DFT results

| compound | space group | case | method | remark | result | experimental value |
|---|---|---|---|---|---|---|
| zinc-blende ZnSe | F-43m | at 0.5 GPa | HLE16 | - | mean electronic dielectric constant ε∞ 5.121; orientationally averaged refractive index in the long-wavelength limit 2.263; extraordinary minus ordinary refractive index 0.000 | ZnSe (F-43m) at ambient pressure: electronic permittivity 5.9, refractive index 2.44 (at 2000 nm, 298 K) |
| SnS2 | Fd-3m, no. 227 | - | PBEsol | doubtful | mean electronic dielectric constant ε∞ 7.315; orientationally averaged refractive index in the long-wavelength limit 2.705 | SnS2 (P-3m1): electronic permittivity 7.6 (in the basal plane, infrared reflectivity), refractive index 2.16 (at 589 nm, least principal value) |
| cubic BaZrO3 | - | under uniaxial strain of +1% in the [001] direction | LDA | - | mean electronic dielectric constant ε∞ 4.922; orientationally averaged refractive index in the long-wavelength limit 2.219; extraordinary minus ordinary refractive index -0.004 | unstrained BaZrO3 (Pm-3m): electronic permittivity 4 |
| K2RbBiF6 | R3, no. 146 | +3% (11-20) biaxial strain, out-of-plane dimension fixed | r2SCAN+D3(BJ)-ATM | - | mean electronic dielectric constant ε∞ 2.055; orientationally averaged refractive index in the long-wavelength limit 1.434 | - |
| monoclinic wolframite ScNbO4 | - | under uniaxial strain of +2% in the [001] direction | AK13 | - | mean electronic dielectric constant ε∞ 5.050; orientationally averaged refractive index in the long-wavelength limit 2.247 | - |
| K2NaLiSSe | Pmm2, no. 25 | - | PBEsol | - | mean electronic dielectric constant ε∞ 3.832; orientationally averaged refractive index in the long-wavelength limit 1.958 | - |
| RbGaGeBr2Cl4 | C2, no. 5 | - | PBEsol | - | mean electronic dielectric constant ε∞ 3.398; orientationally averaged refractive index in the long-wavelength limit 1.843 | - |
| Cs4ZnP2 | R-3m, no. 166 | +0.8% isotropic strain within the (0001) plane | PBEsol | doubtful | mean electronic dielectric constant ε∞ 5.276; orientationally averaged refractive index in the long-wavelength limit 2.297 | - |
| KCl2 | I4/mmm, no. 139 | - | HLE16 | - | mean electronic dielectric constant ε∞ 2.597; orientationally averaged refractive index in the long-wavelength limit 1.611; extraordinary minus ordinary refractive index 0.674 | - |
| K2PBr5 | I4mm | on the lattice of K2PCl5 | PBEsol | - | mean electronic dielectric constant ε∞ 4.526; orientationally averaged refractive index in the long-wavelength limit 2.127; extraordinary minus ordinary refractive index -0.312 | - |
| CsCuI2 | P4/nmm | - | r2SCAN+D4 | doubtful | mean electronic dielectric constant ε∞ 4.181; orientationally averaged refractive index in the long-wavelength limit 2.045 | - |
| K2Sr2AsP | P-4m2, no. 115 | keeping the K2Ba2AsP lattice | PBEsol | doubtful | mean electronic dielectric constant ε∞ 5.977; orientationally averaged refractive index in the long-wavelength limit 2.445 | - |
| Na2HgSe2 | I4/mmm | -1.6% biaxial strain in the (001) plane | PBEsol | - | mean electronic dielectric constant ε∞ 4.728; orientationally averaged refractive index in the long-wavelength limit 2.175 | - |
| ZnIn2SnO6 | R3, no. 146 | under uniaxial strain of -2.4% in the [0001] direction | PBEsol | doubtful | mean electronic dielectric constant ε∞ 5.020; orientationally averaged refractive index in the long-wavelength limit 2.240 | - |
| Ca4Po3Te | Pm-3m, no. 221 | +1.2% isotropic strain within the (001) plane | AK13 | - | mean electronic dielectric constant ε∞ 5.942; orientationally averaged refractive index in the long-wavelength limit 2.438 | - |
| RbAuClF2 | C2/m, no. 12 | - | PBEsol | doubtful | mean electronic dielectric constant ε∞ 2.709; orientationally averaged refractive index in the long-wavelength limit 1.646 | - |